DFT results

compound; symmetry; case; functional; remark; result; measured
BaCa2F6; Immm; -; r2SCAN meta-GGA; -; heat of formation -4.18 eV/atom; -
Sm3AgSiS7; P63; -; r2SCAN meta-GGA; -; heat of formation -1.75 eV/atom; -
Li2Mo3Se4; P1; -; HSE06 hybrid DFT; -; computed smallest direct band-gap energy Eg,dir 2.10 eV; -
FeReF7; Cm; -; PBE with spin-orbit coupling in second variation; -; "PBE magnetic anisotropy constant K 1.25 MJ/m³; MAE per magnetic atom (PBE) 0.500 meV; m_orb of the most magnetic atom (PBE) 0.035 μ_B"; -
BaMnSi2O6; Pmn21; -; r2SCAN+U; -; "maximum local magnetic moment 4.09 μ_B; μ_0M_s 0.00 T; energy advantage of parallel spin alignment over the best alternative arrangement -19 meV per magnetic atom"; -
CsTaS3; Pna21; -; r2SCAN meta-GGA; -; average volume per atom 30.4 Å³ per atom; -
Ca2FeO4; C2/m; -; r2SCAN+U; -; heat of formation -2.48 eV/atom; -
NaPS3; Cm; -; HSE06 hybrid DFT; -; "computed smallest direct band-gap energy Eg,dir 1.05 eV; mass density 2.19 g cm⁻³; decomposition energy ΔEd (compound minus competing phases) 148 meV atom⁻¹"; -
Li4ZnF6; C2; compare: mixture; LDA against the same mixture; -; formation energy with respect to competing phases (LDA) 26 meV atom⁻¹; -
C3H3S2Br; Cmcm; -; r2SCAN+D4; -; heat of formation 0.02 eV/atom; -
La2Mn4Si3H2; I4/mmm; -; r2SCAN meta-GGA; -; net magnetic moment μ 0.00 μB per atom; -
CsBaBi; Pnma; -; r2SCAN+rVV10; -; "mass density 5.38 g cm⁻³; decomposition energy ΔEd (compound minus competing phases) -40 meV atom⁻¹; cohesive energy Ec 2.78 eV/atom"; -
V2WSi; Ama2; -; r2SCAN meta-GGA; -; net magnetic moment μ 0.00 μB per atom; -
ScNiSi; P63mc; -; r2SCAN meta-GGA; -; "mass density 4.89 g cm⁻³; decomposition energy ΔEd (compound minus competing phases) 81 meV atom⁻¹; cohesive energy Ec 5.28 eV/atom; DOS at EF 0.69 per eV per atom"; -
Ra2BaPtTe2; P-3m1; -; r2SCAN meta-GGA; -; "mass density 6.83 g cm⁻³; decomposition energy ΔEd (compound minus competing phases) 72 meV atom⁻¹; cohesive energy Ec 4.09 eV/atom"; -
Ca4Gd3At17; C2/m; -; r2SCAN meta-GGA; -; "mass density 6.11 g cm⁻³; decomposition energy ΔEd (compound minus competing phases) 5 meV atom⁻¹"; -
La2MgCoO6; C2; -; r2SCAN+U; -; average volume per atom 14.9 Å³ per atom; -
AgHgSbTe3; Cc; -; HSE06 hybrid DFT; -; computed electronic band gap 1.05 eV; -
MgMn2Cl6; Pnnm; -; r2SCAN+U; -; "maximum altermagnetic spin splitting 0.38 eV; mean altermagnetic band splitting 0.068 eV; altermagnetic (AM) stabilisation energy ΔE = min(E_non-AM) − min(EAM) 0.9 meV per magnetic atom"; -
Mn2CrVTe4; C2/c; -; r2SCAN meta-GGA; -; average volume per atom 23.9 Å³ per atom; -
calcite-type FeBO3; R-3c; -; r2SCAN+rVV10; -; "mass density 4.29 g cm⁻³; decomposition energy ΔEd (compound minus competing phases) -3 meV atom⁻¹; cohesive energy Ec 6.12 eV/atom"; density = 4.28 g/cm³ (trigonal, 298 K, X-ray density)
NaCuMnO4; Pm; -; r2SCAN+U; the magnetic order is undecided; net magnetic moment μ 0.14 μB per atom; -
α-KBH4; F-43m; -; r2SCAN meta-GGA; -; "mass density 1.23 g cm⁻³; decomposition energy ΔEd (compound minus competing phases) 6 meV atom⁻¹; cohesive energy Ec 3.18 eV/atom"; density = 1.178 g/cm³ (cubic)
Rb2HgSe2; Ibam; -; r2SCAN+rVV10; -; "elastic shear modulus 7 GPa; Young's modulus 19 GPa"; -
Y2SeS; R-3m; -; DFT (PBE); -; net magnetic moment μ 0.00 μB per atom; -
FrAcSeBr2; Pnma; -; r2SCAN+rVV10; -; "mass density 6.08 g cm⁻³; decomposition energy ΔEd (compound minus competing phases) 76 meV atom⁻¹"; -
TiMnAl; Amm2; -; r2SCAN meta-GGA; -; heat of formation -0.30 eV/atom; -
Na8V15O27; Cm; -; r2SCAN+U; the magnetic order is undecided; "maximum local magnetic moment 1.53 μ_B; μ_0M_s 0.11 T; magnitude of the spin polarisation P at the Fermi energy 68 %; energy advantage of parallel spin alignment over the best alternative arrangement -33 meV per magnetic atom"; -
spinel ZnIn2S4; -; -; r2SCAN+rVV10; -; average volume per atom 21.3 Å³ per atom; volume = 21.21 Å³/atom (diffraction)
Hf2SnS6; P-3m1; -; HSE06 hybrid DFT; -; computed electronic band gap 1.88 eV; -
Cs3SbS3; R3c; -; r2SCAN meta-GGA; -; net magnetic moment μ 0.00 μB per atom; -
LiTl3Sb4O12; P3; -; r2SCAN meta-GGA; -; heat of formation -1.49 eV/atom; -